Computed values

When stibnite antimony(III) sulfide in No. 62 is calculated with PET-MAD (a learned potential that was trained on r2SCAN), at its own relaxed structure and not DFT's, the ΔH_f is -0.3 eV atom⁻¹. Measurements on Sb2S3 (Pnma) find a formation enthalpy of -36 kcal/mol, or -0.312 eV/atom (298 K).

We ran GGA-PBE on Ba3Sr2Ti5O15 in No. 12 and found that its ΔH_f is -3.1 eV atom⁻¹.

When cubic trivanadium silicide is calculated with DFT-LDA, the volume per atom is 12 A^3/atom. As measured, V3Si (Pm-3n) has a volume of 13.30 Å³/atom (diffraction).

We ran r2SCAN0 on monoclinic dilithium carbonate and found that its calculated minimum direct band gap is 8.67 eV. Measurements on it find an optical gap of 7.5 eV (roughly, between 7.1 and 7.6 eV by the onset's assumed shape, at 295 K, by reflection electron energy loss spectroscopy).

When calcite-type ferric borate is calculated with RPBE, the Fe spin moment is 3.79 Bohr magnetons. In experiments on it, the ordered moment is 4.7 μB (for Fe, at 77 K).

When cubic perovskite barium iridium trioxide is calculated with MS2, the longitudinal wave velocity v_l is 5.46 km/s, the shear wave velocity is 2.88 km/s and the T_D is 408 K. In experiments on BaIrO3 (3C), the Debye temperature is 335 K (calorimetric, low-temperature specific heat).

We ran MS2 on lanthanum copper oxysulfide (LaCuOS) in No. 129 and found that its cell parameter a is 3.956 angstrom and its c is 8.469 angstrom. In the lab, it shows a = 3.996, c = 8.517 Å (powder, X-ray diffraction).

When PrPt in No. 62 is calculated with r2SCAN+D3, the cell parameter a is 7.384 angstrom, the unit-cell parameter b is 4.583 angstrom and the c is 5.725 angstrom.

When PrAlO3 in R-3c is calculated with B3LYP (remark: of the electrons alone, at long wavelengths), the n is 2.01 and the birefringence magnitude is 0.0219.

We ran r2SCAN with spin-orbit coupling, by independent particles and with the shift to HSE06's gap, at 589 nm on alpha-caesium chloride in No. 221 (on the r2SCAN+rVV10 structure) and found that its n is 1.70 and its birefringence magnitude is 0.000. Experimentally, it has a refractive index of 1.6398 (B2, at 589 nm).

When tetragonal lead titanium oxide is calculated with GGA-PBE, the volume per atom is 14 A^3/atom. In experiments on it, the volume is 12.67 Å³/atom (158 K, diffraction).

We ran RPBE on Cs2Hg3I8 in No. 8 (remark: it relaxed far from the starting structure) and found that its ΔH_f is -0.7 eV atom⁻¹.

When monoclinic sodium metathioantimonite is calculated with LAK, the ΔH_f is -0.8 eV atom⁻¹.

When cubic Laves phase LuAl2 in Fd-3m is calculated with rVV10, the cell parameter a is 7.729 angstrom. Experiment gives LuAl2 (Fd-3m) a = 7.742 Å (powder XRD).

We ran r2SCAN+U, at 300 K with vibrations on brownmillerite dicalcium ferrite and found that its volume per atom is 13 A^3/atom. Measurements on it find a volume of 12.40 Å³/atom (diffraction).

We ran vdW-DF-cx on weissbergite (thallium antimony disulfide) in No. 2 and found that its calculated VBM–CBM gap is 1.0 eV. Measurements on it find a band gap of 1.54 eV (300 K, indirect, electroabsorption).

We ran r²SCAN on nickel(II) orthosilicate (Ni2SiO4) in No. 227 and found that its Ni spin moment is 1.65 Bohr magnetons. Experimentally, Ni2SiO4 (Pnma) has an ordered moment of 2.08 μB (for Ni, the larger of two sites' moments, at 2 K, by neutron diffraction, on a powder).

When β-strontium carbodiimide is calculated with r2SCAN0, the calculated minimum direct band gap is 6.23 eV.

We ran r²SCAN on rock-salt potassium fluoride (on the r2SCAN+D4 structure) (remark: of the electrons alone, at long wavelengths) and found that its n is 1.39 and its birefringence magnitude is 0.000. When it is measured, the refractive index is 1.363 (cubic, at 589 nm, 298 K).

When vanadyl molybdate (VMoO5) in No. 85 is calculated with MS2, the volume per atom is 14 A^3/atom. As measured, it has a volume of 13.30 Å³/atom (diffraction).

When α-ThSi2-type LaSi2 in I41/amd is calculated with r2SCAN+D3, the ΔH_f is -0.7 eV atom⁻¹. Experimentally, it has a formation enthalpy of -183 kJ/mol (298 K).

When ZrPd in Cmcm is calculated with r²SCAN, the cohesive energy per atom is 5.57 eV atom⁻¹.

We ran LAK on La5Ge3 in P63/mcm and found that its net spin moment is 0.1 μB per atom.

When half-Heusler HfCoSb in No. 216 is calculated with BLYP, the volume per atom is 19 A^3/atom.

When LaRu4P12 in No. 204 is calculated with r2SCAN+D3, the ΔH_f is -0.8 eV atom⁻¹.

We ran HSE on kesterite-type CZGSe and found that its calculated minimum direct band gap is 1.16 eV. Experiment gives it a band gap of 1.38 eV (powder, diffuse reflectance).

When B2 ScAl in No. 221 is calculated with HSE06+D3, the volume per atom is 18 A^3/atom.

We ran an optimally tuned hybrid with r2SCAN's spin-orbit coupling on K4Nb2S11 in No. 29 (on the r2SCAN+rVV10 structure) and found that its calculated VBM–CBM gap is 2.9 eV.

When defect chalcopyrite zinc indium telluride is calculated with PBE0, the cell parameter a is 6.208 angstrom and the c is 12.471 angstrom. As measured, it has a = 6.122, c = 12.24 Å (defect chalcopyrite, 298 K).

When CsCu2I3 in No. 63 is calculated with vdW-DF2, the volume per atom is 40 A^3/atom. As measured, it has a volume of 35.30 Å³/atom (diffraction).

We ran HSE on Rb2AgVS4 in No. 70 and found that its ΔH_f is -1.1 eV atom⁻¹.

When hexavanadium tridecaoxide (V6O13) in No. 12 is calculated with r2SCAN0, the V spin moment is 0.88 Bohr magnetons and the O spin moment is 0.30 Bohr magnetons.